Formula & Space group & System & Method & Remark & Result \\
\hline
Cs$_4$Mg$_3$Cl$_{10}$ & Cmce & - & a hybrid's calculation of manganese's light (HSE06 ΔSCF on r²SCAN+U's structure, scaled to measurement) & - & emission energy E$_{em}$ of Mn²⁺ 2.009 eV \\
Rb$_2$W(O$_2$)$_4$ & P2$_1$/c & - & r²SCAN+rVV10 & - & shear modulus G 13 GPa; tensile modulus 33 GPa \\
Cd$_3$ZnSe$_4$ & P$\bar{4}$3m & wavelength: 450, thickness: 1000, diameter: 30, bias: 2, gap: HSE06, bands: semilocal & AMSET (on r²SCAN's bands) & - & electron drift mobility in the photodiode 487.9 cm²/(V s) \\
SrSi$_7$N$_{10}$ & Pc & - & PBE0 & - & calculated band-gap energy 6.08 eV \\
Zr$_2$ON$_2$ & C2/m & chromium replacing zirconium & r²SCAN, against HSE06's band edges & - & defect donor level below the conduction band edge 1.59 eV; E$_A$ − E$_V$ 1.61 eV; trap depth of the deepest defect level, relative to the nearest band edge 1.30 eV \\
SrBiMnFeO$_6$ (11$\bar{2}$0) & R3 & - & r²SCAN+U+rVV10 & a learned potential puts a cut that couldn't be used 0.21 J/m² lower & electron affinity (semilocal DFT) 4.88 eV; depth of the valence band maximum below the vacuum level in semilocal DFT 6.45 eV \\
Sc$_2$Ti$_2$O$_7$ & C2/m & - & HSE06 hybrid DFT & - & calculated band-gap energy 5.44 eV \\
Hf$_2$Mn$_3$Ge (10$\bar{1}$2) & P6$_3$/mmc & - & r2SCAN meta-GGA & - & E$_{surf}$ 2.16 J m⁻² \\
NbNi$_4$Rh & Cm & - & r2SCAN meta-GGA & - & B$_0$ 224 GPa \\
Sc$_3$MgC & Pm$\bar{3}$m & - & r2SCAN meta-GGA & - & net magnetization 0.19 μ_B/atom \\
Sc$_6$Ni$_2$In & Immm & - & r2SCAN meta-GGA & - & enthalpy of formation -0.39 eV atom⁻¹ \\
Th$_2$Cu$_2$Tl & Cmmm & - & derived from r²SCAN, and from the RPA on the lowest face (on RPBE's orbitals, with r²SCAN's relaxation) & - & Rice–Thomson ratio μb/γ (b = atomic spacing, γ = RPA surface energy) 6.9 \\
CaZnTi2O6 & R3 & - & G0W0@r²SCAN (with r²SCAN's spin-orbit coupling added) & - & smallest direct bandgap in single-shot GW (G₀W₀) with spin–orbit effects 5.56 eV; calculated ΔE$_g$ (direct minus fundamental, SOC-corrected G0W0) 0.11 eV \\
G-phase Sc$_6$Ni$_{16}$Ge$_7$ & - & - & r2SCAN meta-GGA & the magnetic order is undecided & net magnetization 0.03 μ_B/atom \\
Sc$_{16}$Ge$_{15}$VO$_{56}$ & R$\bar{3}$m & - & r2SCAN meta-GGA & - & V/N 10.1 Å³/atom \\
CsCl-type HfRu (100) & - & - & r²SCAN+rVV10 & - & WF 3.33 eV \\
Ti$_4$MoC$_5$ (001) & I4/m & - & RPBE & - & RPBE E$_{ads}$(H$_2$O, molecular) -0.25 eV \\
Mn4FeGe3 & P6322 & - & r2SCAN meta-GGA & - & crystallographic density D$_x$ 7.39 g/cm³; signed distance to the hull of all other phases (positive above) -3 meV/atom; cohesive energy per atom 3.83 eV atom⁻¹; density of states at the Fermi energy 0.35 per eV per atom \\
Zr$_2$BeSi (20$\bar{1}$) & P2$_1$/m & - & r2SCAN meta-GGA & - & E$_{surf}$ 2.12 J m⁻² \\
ScMo$_2$O$_6$ & P2$_1$/c & - & HSE06 hybrid DFT & - & calculated E$_g$ (direct) 1.19 eV; crystallographic density D$_x$ 5.43 g/cm³; signed distance to the hull of all other phases (positive above) 49 meV/atom \\
BiInS$_2$ (10$\bar{1}$4) & R$\bar{3}$m & - & r²SCAN+rVV10 & perhaps lowered by a distortion & E$_{surf}$ 0.35 J m⁻² \\
Mg$_8$Hg$_8$Zn$_{16}$CSe$_{32}$ & Cm & spin polarization neglected & r²SCAN+rVV10 & - & enthalpy of formation -0.72 eV atom⁻¹ \\
Sc2NiGa8 & P4/mmm & (113) surface & RPBE & - & E$_{ads}$(N) from RPBE -0.02 eV \\
Pb$_{31}$GeSe$_{32}$ & R3m & - & r²SCAN+rVV10 & - & enthalpy of formation -0.65 eV atom⁻¹ \\